{"compound": "OsAl2", "space_group": "P6422", "method": "PBE", "net magnetic moment [μB/atom]": 0.00}
{"compound": "BaLaCo4As4", "space_group": "P4/mmm", "method": "r2SCAN", "remark": "the magnetic order is undecided", "net magnetic moment [μB/atom]": 0.00}
{"compound": "CrCl2 (chromium(II) chloride)", "space_group": "Pnnm", "method": "r2SCAN", "density [g/cm³]": 2.93, "energy above competing phases [meV/atom]": -44, "cohesive energy [eV/atom]": 3.43, "measured": "density 2.88 g/cm³ (298 K), cohesive energy 3.58 eV per atom (heats of formation)"}
{"compound": "Cs3TeI", "space_group": "Pnma", "method": "PBE", "volume [Å³/atom]": 60.0}
{"compound": "CsLiMn2Sb2", "space_group": "I4mm", "method": "r2SCAN+rVV10", "largest altermagnetic splitting [eV]": 0.39, "mean altermagnetic splitting [eV]": 0.113, "lead of the best altermagnetic order over the best other [meV per magnetic atom]": 0.6}
{"compound": "LiCdBO3 (lithium cadmium borate)", "space_group": "P-6", "method": "an optimally tuned hybrid (PBE-based)", "tuned share of exact exchange at short range [%]": 33.3, "spread of the Wannier function that it's tuned on [Å²]": 0.88}
{"compound": "Ni12Fe11TiO32", "space_group": "R3m", "method": "a Pourbaix diagram (r2SCAN+U, with tabulated energies of ions and oxides)", "largest share of its atoms other than O and H that dissolve or leave as gas at pH 14 from 0.6 to 1.5 V [%]": 27, "volume of the solids with oxygen that it turns into where it is least stable at pH 14 from 0.6 to 1.5 V, over its own": 0.8, "largest driving force to decompose in water at pH 14 from 0.6 to 1.5 V [eV per atom]": 0.05}
{"compound": "Cr2GeO5", "space_group": "P-1", "system": "transition: Néel", "method": "r2SCAN fit to orders, Monte Carlo", "Néel temperature by the fit to orders [K]": 68}
{"compound": "thortveitite-type magnesium pyroarsenate", "method": "r2SCAN+rVV10", "density [g/cm³]": 4.00, "energy above competing phases [meV/atom]": 8, "cohesive energy [eV/atom]": 4.79, "measured": "density 4.004 g/cm³ (thortveitite type, X-ray density)"}
{"compound": "LiBiTe2", "space_group": "R-3m", "method": "evGW0", "calculated band gap [eV]": 1.66}
{"compound": "CuF2", "space_group": "Pna21", "method": "r2SCAN+rVV10", "volume [Å³/atom]": 11.1, "measured": "CuF2 (P21/c): volume 11.57 Å³/atom (diffraction)"}
{"compound": "CsWCl4", "space_group": "Cmcm", "method": "r2SCAN+U+rVV10", "formation energy [eV/atom]": -1.42}
{"compound": "alpha-sodium aluminate", "method": "derived from r2SCAN and from AFQMC on cohesion (with the RPA's size correction)", "cohesive energy by AFQMC per volume [eV/Å³]": 0.574}
{"compound": "YNi2Al3", "space_group": "P6/mmm", "method": "r2SCAN", "volume [Å³/atom]": 15.7}
{"compound": "Rb2SnI6", "space_group": "Fm-3m", "method": "r2SCAN+rVV10", "bulk modulus [GPa]": 14}
{"compound": "Li3OF", "space_group": "R-3m", "method": "HSE06", "calculated band gap [eV]": 6.65}
{"compound": "ThNiBN", "space_group": "P4/nmm", "method": "r2SCAN", "net magnetic moment [μB/atom]": 0.00}
{"compound": "KW(PO4)2", "space_group": "C2/m", "method": "r2SCAN", "net magnetic moment [μB/atom]": 0.08}
{"compound": "Be2BO2N", "space_group": "R3m", "method": "PBE", "density [g/cm³]": 3.13, "cohesive energy [eV/atom]": 6.35}
{"compound": "CuFeBr4", "space_group": "P-42c", "method": "HSE06", "largest atomic moment [μB]": 3.89, "magnetisation [T]": 0.00, "lead of parallel spins over the best other order [meV per magnetic atom]": -1}
{"compound": "Gd2AlGe2", "space_group": "Immm", "method": "r2SCAN", "largest atomic moment [μB]": 7.18, "magnetisation [T]": 1.58, "size of the spin polarisation at Fermi level [%]": 36, "lead of parallel spins over the best other order [meV per magnetic atom]": 6}
{"compound": "CrFeNi2", "space_group": "I4/mmm", "system": "j: 0.7, double counting: fixed, kelvin: 600", "method": "PBEsol+DMFT at 600 K with J = 0.7 eV and a fixed double counting, paramagnetic", "paramagnet's gap by DMFT [eV]": 0.0, "mass enhancement by DMFT": 2.6, "electronic heat capacity coefficient γ by DMFT, per formula unit [mJ/(mol K²)]": 54.9, "paramagnet's largest lasting local moment along one axis by DMFT [μB]": 1.5, "largest instantaneous local moment along one axis by DMFT [μB]": 2.58}
{"compound": "SrGeO4H2", "space_group": "I-42d", "method": "r2SCAN", "net magnetic moment [μB/atom]": 0.00}
{"compound": "SrCa4O5", "space_group": "R-3m", "method": "r2SCAN", "formation energy [eV/atom]": -3.15}
{"compound": "UAs2 (uranium diarsenide)", "space_group": "Cmmm", "method": "HSE06", "formation energy [eV/atom]": -0.82, "measured": "UAs2 (P4/nmm): formation enthalpy -252 kJ/mol (298 K)"}
{"compound": "LiBeF3", "space_group": "R-3c", "method": "r2SCAN", "bulk modulus [GPa]": 51}
{"compound": "Hf4SiBi2", "space_group": "I4/mcm", "method": "r2SCAN", "net magnetic moment [μB/atom]": 0.00}
{"compound": "Sr2MgS3", "space_group": "P-3m1", "method": "HSE06 with spin-orbit coupling", "calculated band gap [eV]": 3.43}
{"compound": "Mg4P2Te", "space_group": "R3m", "method": "HSE06", "volume [Å³/atom]": 23.3}
{"compound": "Ca2TiS4", "space_group": "Cmmm", "method": "r2SCAN", "calculated band gap [eV]": 0.99}
{"compound": "CrVTeBr3", "space_group": "Pmc2_1", "method": "r2SCAN+U+rVV10 fit to orders, Monte Carlo", "Curie temperature by the fit to orders [K]": 206}
{"compound": "YRhIr", "space_group": "Cmcm", "system": "no spin", "method": "r2SCAN", "bulk modulus [GPa]": 190}